Calculations on Al₃RhRu₂ [Cmmm, #65] with optB88-vdW yield a volume per atom of 13.6 Å3/atom.
With HSE06, we obtain for NbS (niobium monosulfide) [P6̄m2, #187] ((101̄0) plane strained biaxially by -1%) a DOS near EF (about ±0.2 eV) of 0.497 states/eV per atom, a mean Fermi speed of 6.875 10⁵ m/s, a ΔE vs. the undeformed cell of 2.970 meV/atom and an average in-plane stress (tensile positive) of -3.684 GPa.
With HSE06+D3(BJ), we obtain for PtS₁₀Sn₂Zr₂ [P3̄m1, #164] a minimum optical phonon frequency ω_min at the Γ point (imaginary modes negative) of 19.47 1/cm.
With r²SCAN+D3(BJ), we obtain for Al4TeSeS2 [R3m] (at 1 GPa) a volumetric change of -3.184 %.
In the lab, BN (P63mc) shows a = 2.55, c = 4.213 Å (w-BN, 298 K, X-ray structural analysis) and a density of 3.48 g/cm³ (wurtzite, 300 K). With r²SCAN, we obtain for w-boron nitride [P6₃mc, #186] an a of 2.547 angstrom, a lattice parameter c of 4.212 angstrom, a density ρ of 3.485 g/cc, an average distance from each atom to its closest neighbor of 1.562 angstrom, a min. B–1NN distance of 1.562 angstrom and a d_max from B to its first coordination shell of 1.578 angstrom.
Calculations on Ag₃NiPd [P2/m, #10] (under 8 GPa pressure) with r²SCAN yield a DOS near EF (about ±0.2 eV) of 0.492 states/eV per atom.
With HSE06+D3, we obtain for Te2Se [P63mc] (+3% uniaxial strain along [1-100]) a calculated Eg of 0.63 eV.
Calculations on CaF₄Hg [P4/mmm, #123] with AK13 yield an effective mass of electrons of 0.82 mₑ.
Calculations on Fe₃P₂Ti₂ [R3m, #160] with HSE06 yield a calculated Eg of 1.87 eV.
Calculations on Ba₄ClFN₂ [R3̄m, #166] with r²SCAN (remark: without LO-TO splitting) yield a maximum zone-center phonon frequency (no LO-TO splitting) of 425 1/cm.
Calculations on Rb5CuO2Te [P4/mmm] with r²SCAN yield a volume per atom of 32.8 Å3/atom.
With CAM-B3LYP, we obtain for Ba₃GeO [Pm3̄m, #221] a volume per atom of 31.8 Å3/atom.
Experiment gives GaN (F-43m) a static permittivity of 9.3 (zincblende). With PBEsol+D3(BJ), we obtain for zinc-blende gallium(III) nitride [F4̄3m, #216] a static dielectric constant of 10.3.
With SOGGA, we obtain for CoHf₃Ru₂ [P4/mmm, #123] a volume per atom of 15.9 Å3/atom.
Calculations on SSe₄Sn₆Te [P3m1, #156] (same cell size and shape as Ge₆SSe₄Te) with TPSSh (remark: doubtful: so small a gap may close between the k-points) yield a calculated Eg of 0.06 eV.
Calculations on HfP₂V₃ [I4mm, #107] with GGA-PBEsol yield a minimum optical phonon frequency ω_min at the Γ point (imaginary modes negative) of 127.5 1/cm.
With PBEsol+SOC, we obtain for BrCa₄IP₂ [P2/m, #10] a calculated minimum direct band gap of 1.415 eV.
With PET-OMat-S (machine-learned potential), we obtain for RbAgSe [P4/nmm] a Voigt–Reuss–Hill shear modulus of 12.01 GPa, a Hill-averaged Young's modulus of 30.73 GPa, a single-crystal elastic constant C11 of 44.72 GPa, a single-crystal elastic constant C12 of 11.54 GPa, a single-crystal elastic constant C13 of 16.15 GPa and a single-crystal elastic constant C33 of 32.71 GPa.
With MACE-MPA-0 (machine-learned potential), we obtain for Ag₂AuNi₅ [Fmm2, #42] a bulk modulus of 138 GPa.
Experiment gives PbV2O6 (Pnma) a band gap of 2.6 eV. With HSEsol, we obtain for PbV₂O₆ (lead metavanadate) [C2/m, #12] a calculated Eg of 3.29 eV.
Calculations on ordered TiTa₀.₅Nb₁.₅ [Cmmm, #65] with GGA-PBEsol yield a DOS near EF (about ±0.2 eV) of 1.758 states/eV per atom, a Voigt–Reuss–Hill shear modulus of 28.28 GPa, a Hill-averaged Young's modulus of 79.94 GPa, a Poisson's ratio (Hill) of 0.414, a longitudinal sound velocity vl (polycrystalline) of 4.624 km/s and a polycrystalline shear wave velocity of 1.775 km/s.
Calculations on AgW₇ [C2/m, #12] with r²SCAN yield an e-ph coupling constant of 0.318 and an electron mean free path (EMFP) at 300 K of 9.393 nm.
Measurements on unstrained Si (Cmcm) find a smallest direct gap of 1.51 eV (single crystal, optical absorption). With RS-DDH, we obtain for open-framework Si (Si24) [Cmcm] (+1.12% shear strain between [010] and [001]) a calculated minimum direct band gap of 1.015 eV.
With HSE06, we obtain for IrRhAgGa [F-43m] (remark: without LO-TO splitting) a maximum zone-center phonon frequency (no LO-TO splitting) of 222 1/cm.
With GGA-PBEsol, we obtain for SrTe (strontium telluride) [P6₃/mmc, #194] a minimum optical phonon frequency ω_min at the Γ point (imaginary modes negative) of 79.74 1/cm.
With AM05, we obtain for AgRbSi₂ [P4/mmm, #123] a formation energy per atom of 0.54 eV atom⁻¹.
Experiment gives unstrained LiO (P63/mmc) a highest zone-centre phonon of 790 cm⁻¹ (powder, Raman). Calculations on Föppl-structure lithium peroxide (under biaxial strain of +2% in the (112̄0) plane, other dimensions fixed) with r²SCAN (remark: without LO-TO splitting) yield a maximum zone-center phonon frequency (no LO-TO splitting) of 823 1/cm.
Calculations on NiPdPt₂V₂ [Pmm2, #25] with OFR2 yield a DOS near EF (about ±0.4 eV) of 0.776 states/eV per atom and a ΔE_mix vs. Pmm2 V₂Pt₃Pd and Pmm2 V₂Ni₃Pd of -17.08 meV/atom.
With r²SCAN, we obtain for Co₄Pd [C2/m, #12] a volume per atom of 11.8 Å3/atom.
Calculations on AgBaGeMg₂ [I4mm, #107] with HSE06 (remark: doubtful: it includes the strain energy of another functional's geometry) yield a formation energy per atom of -0.39 eV atom⁻¹.
With AM05, we obtain for K2BiF6 [P-3m1] (remark: doubtful: the average over energy may be far from the value at the Fermi level itself, and can even change the other way) a DOS near EF (about ±0.4 eV) of 0.282 states/eV per atom.
Calculations on BIn₃N₃P [P3m1, #156] with N12 yield a calculated Eg of 0.00 eV.